Simulation summary

compound & symmetry & system & functional & remark & result & experimental value \\
\hline
CoGe$_2$O$_6$Sr(001) slab & C2/c, No. 15 & 7.9-Å-thick slab & DFT-r2SCAN & doubtful: the result may have an error that comes from the set-up or the analysis & largest single-site spin moment (m$_{max}$) 2.628 μB & - \\
MgO$_4$Zn$_3$ & P2$_1$/m, No. 11 & neutral O monovacancy (next to 2 Mg and 4 Zn), 32-atom supercell, elemental reference states & MACE-MPA-0 (machine-learned potential) & - & formation enthalpy 5.24 eV & - \\
Cd$_3$Mg$_3$O$_8$Zn$_2$ & C2/m, No. 12 & neutral O monovacancy (site 3 of 4), periodic cell with 32 atoms & HISS & - & calculated maximum gap around the Fermi energy 2.106 eV; calculated electronic gap between occupied and empty levels 2.106 eV & - \\
GaInPd$_2$ & P4/mmm, No. 123 & - & v2-sregTM & - & electronic density of states near the Fermi level (within about 0.4 eV) 0.340 states/eV per atom & - \\
CuTi$_3$ & P4/mmm, No. 123 & neutral Ti monovacancy (next to 4 Cu and 8 Ti), periodic cell with 32 atoms & r2SCAN+rVV10 & doubtful: the average over energy may be far from the value at the Fermi level itself, and can even change the other way & electronic density of states near the Fermi level (within about 0.4 eV) 0.964 states/eV per atom & - \\
CoSiV(11$\bar{2}$0) slab & R$\bar{3}$m, No. 166 & 7.5-Å-thick slab & GAM & doubtful & calculated band gap 0.00 eV & - \\
AlIn$_2$Mg$_9$ & P4/mmm, No. 123 & neutral Mg monovacancy (site 1 of 4), periodic cell with 48 atoms & v2-sregTM & - & electronic density of states near the Fermi level (within about 0.4 eV) 0.418 states/eV per atom & - \\
Co$_5$VZn$_2$ & I4/mmm, No. 139 & - & DFT-PBEsol & - & lattice constant a 3.592 Å; c lattice constant 13.47 Å & - \\
Bi$_2$Cd$_8$CsP$_4$Rb & C2/m, No. 12 & - & DFT-PBEsol & - & mean Rb–neighbor distance (12 nearest neighbors) 3.705 Å; mean Cs–neighbor distance (12 nearest neighbors) 3.725 Å & - \\
CaMnSb2 & P4/nmm & (100) surface, 6.4 Å film & DFT-r2SCAN & not the ground state; doubtful: it includes the strain energy of another functional's geometry & surface energy σ 0.90 J/m^2 & - \\
B20 GeRu & P2$_1$3, No. 198 & Sn replacing Ge, x_Sn = 12.5% & DFT-HSE06 & - & calculated maximum gap around the Fermi energy 0.560 eV; calculated electronic gap between occupied and empty levels 0.560 eV & undoped GeRu (B20 cubic, P213): band gap = 0.15 eV (ceramic, electrical resistivity) \\
CuGaPt$_2$ & P4/mmm, No. 123 & neutral Cu-on-Pt antisite, periodic cell with 32 atoms & r2SCAN+SOC & - & electronic density of states near the Fermi level (within about 0.4 eV) 0.220 states/eV per atom & - \\
Ag$_3$Br$_4$Li & I$\bar{4}$2m, No. 121 & neutral Li monovacancy, periodic cell with 32 atoms & DFT-HSE06 & - & calculated maximum gap around the Fermi energy 3.039 eV; calculated electronic gap between occupied and empty levels 0.000 eV & - \\
C$_6$Ta$_3$Ti$_2$V & P$\bar{1}$, No. 2 & Hf replacing Ta (site 2 of 2), 1 out of 6 & mBEEF & - & electronic density of states near the Fermi level (within about 0.4 eV) 0.338 states/eV per atom & - \\
Fe$_2$GaMn(010) slab & Immm, No. 71 & 6.0-Å-thick slab & HISS & - & calculated band gap 0.00 eV & - \\
MoNbSSe$_3$ & Pmm2, No. 25 & neutral Se-on-S antisite, 24-atom supercell, elemental reference states & rVV10 & - & formation enthalpy 0.58 eV & - \\